DFT results

According to r2SCAN+D3(BJ)-ATM, orthorhombic HgSrPCl (Pmm2, #25) has a lowest optical phonon frequency at Γ (imaginary shown as negative) of 41.67 cm^-1.
At the PW91 level, orthorhombic ordered Ga$_{0.5}$Al$_{0.5}$N (Pmn2$_{1}$, #31) ((100) biaxial strain, ε = +1.5%) shows a calculated lowest direct bandgap of 2.749 eV.
At the PBEsol level, HfZrO4 (P-4m2) (at 3 GPa) shows an atomic volume of 11 Å^3/atom.
At the PBEsol level, tetragonal ordered InP$_{0.2}$As$_{0.8}$ (I-4, #82) (remark: without LO-TO splitting) shows a maximum zone-center phonon frequency (no LO-TO splitting) of 302 cm^-1.
At the PBEsol level, fergusonite LaNbO4 (C2/c) (+1% biaxial strain in the (010) plane) shows an atomic volume of 14 Å^3/atom. When unstrained LaNbO4 (C2/c) is measured, the volume is 13.95 Å³/atom (diffraction).
According to r2SCAN+D4, rhombohedral aluminum telluride (Al$_{2}$Te$_{3}$) (R-3c, #167) has a calculated band gap of 0.6 eV. Experimentally, Al2Te3 (hexagonal, P63mc) has a band gap of 2.3 eV.
At the PBEsol level, a nanosheet of SnTaSe$_{2}$S$_{2}$ shows a density of states within about 0.2 eV of the Fermi energy of 0.475 states/eV per atom.
According to PBE, monoclinic ordered Sn$_{0.2}$Si$_{0.8}$ (Cm, #8) ((010) biaxial strain, ε = +0.5%) has an atomic volume of 23 Å^3/atom.
At the PBE+D3 level, zinc blende indium phosphide shows an atomic volume of 26 Å^3/atom. As measured, it has a volume of 25.03 Å³/atom (diffraction).
At the PBEsol level, orthorhombic NiFeB$_{2}$ (Imma, #74) ((001) biaxial strain, ε = +4.5%) shows a total magnetic moment per atom of 0.2 Bohr magnetons per atom.
At the PET-MAD-S 1.6 (machine-learned potential) level, hexagonal SnInAg$_{2}$ (P-6m2, #187) shows an atomic volume of 21 Å^3/atom.
According to PET-OMat-S (machine-learned potential), hexagonal Ni$_{3}$Ir$_{3}$GeSi$_{2}$ (P-6, #174) has an atomic volume of 13 Å^3/atom.